C12: calculated and measured

hexagonal CrSi2. Calculations give 70.01 GPa with PET-OMAD-S (machine-learned potential), 71.6 GPa with r2SCAN, 64.78 GPa with PBE, 68.37 GPa with PW91 and 73.65 GPa with PBEsol. Experiment gives 45.3 GPa (single crystal).

alpha-Al2O3 (R-3c). Calculations give 156 GPa with PBEsol, 165 GPa with LDA, 163 GPa with r2SCAN, 149 GPa with PBE and 166 GPa with HSE06. Measurements give 163 GPa (sapphire, single crystal).

body-centered cubic Mo. Calculations give 173.3 GPa with PBEsol, 182.7 GPa with LDA, 165.3 GPa with HSE06, 163.3 GPa with rev-vdW-DF2 and 159.3 GPa with PBE. In the lab it is 176 GPa (bcc, single crystal, 298 K).

layered perovskite Sr2RuO4 (I4/mmm). Calculations give 63 GPa with r2SCAN, 73.6 GPa with HSE06, 148 GPa with PBEsol, 64.8 GPa with LAK and 160 GPa with LDA. Measurements give 106 GPa (single crystal, 300 K, resonant ultrasound spectroscopy) and 128 GPa (single crystal, 4 K, pulse-echo ultrasound).

pyrochlore Tb2Ti2O7. Calculations give 129 GPa with r2SCAN. In the lab it is 134.5 GPa (single crystal, 300 K, resonant ultrasound spectroscopy).

fcc Kr. Calculations give 3.4 GPa with r2SCAN+rVV10. In the lab it is 1.85 GPa (fcc, single crystal, 114 K, zero sound, neutron scattering).

hcp Mg. Calculations give 26.29 GPa with PBE, 23.7 GPa with PBE0, 28.11 GPa with r2SCAN, 26.1 GPa with HSE06 and 27.14 GPa with PBEsol. Measurements give 25.7 GPa (hexagonal, single crystal, 298 K, adiabatic), 26.2 GPa (experimental value quoted from the AIP Handbook), 26.24 GPa (single crystal, 298 K, adiabatic, ultrasonic pulse) and 25.9 GPa.

bcc Cr. Calculations give 168 GPa with LDA, 155.4 GPa with PET-OMAD-S (machine-learned potential), 21 GPa with HSE06, 142.3 GPa with PBE and 156.9 GPa with PBEsol. Measurements give 67 GPa (bcc), 67.8 GPa (bcc, single crystal, 298 K) and 66 GPa (single crystal).